compound	symmetry	system	functional	remark	ω_max(Γ) [1/cm]	experiment
MgCd2Zn2Te5	R3m, rhombohedral	-	PBE+D3(BJ)	doubtful; without LO-TO splitting	262	-
Fe2Co3Ni3	P-4m2, tetragonal	-	EAM (force field)	without LO-TO splitting	310	-
Ni2NCl	P4_2, tetragonal	-	SevenNet-l3i5 (machine-learned potential)	without LO-TO splitting	841	-
palladosilicide (Pd2Si)	-	under 2.5 GPa	PBEsol	without LO-TO splitting	377	-
W2CoNiSi8	P2/m	-	PET-OMat-S (machine-learned potential)	without LO-TO splitting	440	-
Pd2GeSi	P2_1/m, monoclinic	-	MACE-MPA-0 (machine-learned potential)	without LO-TO splitting	300	-
zinc-blende CdTe	F-43m, cubic	-	PBE	without LO-TO splitting	131	highest zone-centre phonon = 141 cm⁻¹ (Raman scattering)
SbPN2Cl4	Cm, monoclinic	-	PET-OMat-S+D3(BJ) (machine-learned potential)	without LO-TO splitting	1034	-